Computed values

- disilver selenide in Pn-3m, no. 224: HSE06 bulk modulus B$_0$ 36 GPa
- Mg$_2$ZnSe$_2$Te in I-4m2, no. 119: PBEsol volume per atom 27.0 Å3/atom
- CrFe3 in P-6m2: r2SCAN theoretical band gap 0.00 eV
- U$_2$RhCd$_8$ in P4/mmm, no. 123: PET-OMat-S (machine-learned potential) (remark: without LO-TO splitting) maximum zone-center phonon frequency (no LO-TO splitting) 191 cm⁻¹
- Mg2Hg2ZnTe5 in I-4m2, +1% biaxial strain in the (001) plane: r2SCAN relative change in the (001) interplanar spacing -1.320 %
- Ti6Al2O in P-3m1, at 9 GPa: LDA volume per atom 13.4 Å3/atom
- Si$_6$C$_5$Sn in P3m1, no. 156: v2-sregTM density of states N(E) averaged over approximately E$_F$ ± 0.4 eV 0.237 states/eV per atom
- TiVPtSe$_6$ in Cm, no. 8: PBEsol+DMFT highest long-lived on-site d-electron moment in the paramagnetic (PM) phase 1.251 Bohr magnetons, largest instantaneous d-shell magnetic moment 2.132 Bohr magnetons, m*/m$_{band}$ 2.195
- Pd$_4$Co$_5$Ni in P-6m2, no. 187: MS-B86bl (remark: doubtful: it includes the strain energy of another functional's geometry) E$_{form}$ 0.04 eV/atom
- SrRhIrGe2 in I-4m2, +0.5% biaxial strain in the (110) plane: vdW-DF-cx volume per atom 19.0 Å3/atom
- zinc antimonate in P-31m, no. 162: r2SCAN volume per atom 11.6 Å3/atom [experiment: ZnSb2O6 (P42/mnm): volume = 11.19 Å³/atom (diffraction)]
- copper germanium telluride in Imm2, no. 44: PET-OMat-S (machine-learned potential) volume per atom 27.5 Å3/atom
- KCo$_2$S$_2$ in I4/mmm, no. 139: WC (remark: doubtful: the result may owe much to the strain of another method's geometry) magnetization M 0.87 μ_B/atom
- UReB$_3$ in P6$_3$/mmc, no. 194, +1.2% biaxial strain in the (0001) plane: mBEEF volume per atom 11.2 Å3/atom [experiment: unstrained UReB3 (P63/mmc): volume = 11.40 Å³/atom (diffraction)]
- ScZrSnN in P-6m2, no. 187: HSE06 theoretical band gap 0.00 eV
- V2Sn3S10 in C2/m: r²SCAN+D3(BJ) E$_{form}$ -0.69 eV/atom
- HfZr$_2$Pt$_4$Ge$_4$ in Immm, no. 71, at 2 GPa: PET-OMat-S (machine-learned potential) volume per atom 17.3 Å3/atom
- Y2TeS in R3m: SCAN (remark: doubtful: it includes the strain energy of another functional's geometry) energy relative to the P63/mmc phase 12.51 meV/atom
- CdHg$_4$SeTe$_4$ in Imm2, no. 44, -3% biaxial strain in the (001) plane: r2SCAN first-shell Cd bond distance (max.) 2.841 angstrom, relative change in the (001) interplanar spacing 4.127 %
- MgScAlHfO$_6$ in R3, no. 146: r²SCAN+rVV10 theoretical band gap 5.16 eV
- PbMg$_2$SeTe$_2$ in P3m1, no. 156: PBEsol volume per atom 34.2 Å3/atom
- RhGa$_2$ in P4/mmm, no. 123: LDA volume per atom 16.3 Å3/atom
- chalcopyrite cadmium silicon diarsenide in I-42d, no. 122, -2.25% biaxial strain in the (100) plane, other dimensions held: PET-OMat-S (machine-learned potential) strain energy E$_s$ 10.65 meV/atom, half-trace of the in-plane stress tensor (compression negative) -3.225 GPa
- Mg$_2$Pb$_2$S$_3$Se in Cmm2, no. 35: PBEsol E$_{form}$ -0.78 eV/atom
- Co$_7$Au$_2$ in P-31m, no. 162, on the lattice of Pd7Au2: HSE12s magnetization M 1.79 μ_B/atom
- AlB2-type CrB2 in P6/mmm: PBEsol magnetization M 0.19 μ_B/atom
- PbSbNO$_2$ in P4/mmm, no. 123: PBEsol density of states N(E) averaged over approximately E$_F$ ± 0.2 eV 0.119 states/eV per atom
- titanium in P6/mmm, no. 191: GFN1-xTB (tight binding) volume per atom 18.2 Å3/atom [experiment: Ti (P63/mmc): volume = 17.66 Å³/atom (diffraction)]
- AgBiTe in C2/c, no. 15: AM05 theoretical smallest direct gap 0.391 eV
- Sr₂UP₂O₁₀ in C2/m: r2SCAN E$_{form}$ -3.07 eV/atom
- Hf$_4$Pt$_4$Zn$_3$Cd in P-1, no. 2: PBEsol volume per atom 17.2 Å3/atom
- CdHg$_7$S$_6$Se$_2$ in P3m1, no. 156: r2SCAN crystal density 7.192 g/cm³, mean nearest-neighbour distance 2.579 angstrom, unit-cell edge length a 4.238 angstrom, length of lattice vector c 27.71 angstrom, mean Hg-site bond distance (CN = 4) 2.602 angstrom